Computed values

We ran r2SCAN+rVV10 on CsI3Br (P-6m2) and found that its mean atomic volume is 44.1 Å³ per atom. We ran r2SCAN on Au5Sn (R32) and found that its mean atomic volume is 18.4 Å³ per atom. Measurements on Au5Sn (R32) find a volume of 17.88 Å³/atom (diffraction). We ran r2SCAN on AlF6Lu (Pca21) and found that its mean atomic volume is 14.1 Å³ per atom. When Al2Th (P6/mmm) is calculated with r2SCAN, the mean atomic volume is 23.4 Å³ per atom. Experimentally, it has a volume of 23.13 Å³/atom (diffraction). We ran r2SCAN on NiRe3 (P63/mmc) and found that its mean atomic volume is 13.6 Å³ per atom. We ran PBEsol on β-B2O3 and found that its mean atomic volume is 7.5 Å³ per atom. Measurements on B2O3 (P3121) find a volume of 9.05 Å³/atom (diffraction). We ran r2SCAN+U on AlCoLi2O4 (R-3m) and found that its mean atomic volume is 8.0 Å³ per atom. We ran r2SCAN+rVV10 on Sb2As2Se5I2 (P2) and found that its mean atomic volume is 31.4 Å³ per atom. We ran r2SCAN+U on elpasolite CoCs2F6K (nonmagnetic calculation) and found that its mean atomic volume is 17.5 Å³ per atom. When CaFO3P (P63mc) is calculated with r2SCAN, the mean atomic volume is 14.3 Å³ per atom. We ran r2SCAN on Cd3Ge4O12Zn (I41/a) and found that its mean atomic volume is 11.5 Å³ per atom. When Ga3O12Sc5 (Ia-3d) is calculated with r2SCAN, the mean atomic volume is 11.2 Å³ per atom. When HNi2 (Pn-3m) is calculated with r2SCAN, the mean atomic volume is 8.2 Å³ per atom. When AlBe2MgN3 (P63mc) is calculated with r2SCAN, the mean atomic volume is 8.4 Å³ per atom. We ran PBEsol on NbRu2Zn (Fm-3m) and found that its mean atomic volume is 14.3 Å³ per atom. We ran HSE06 on Na4HgP2 (R-3m) and found that its mean atomic volume is 26.4 Å³ per atom. Measurements on it find a volume of 26.32 Å³/atom (diffraction).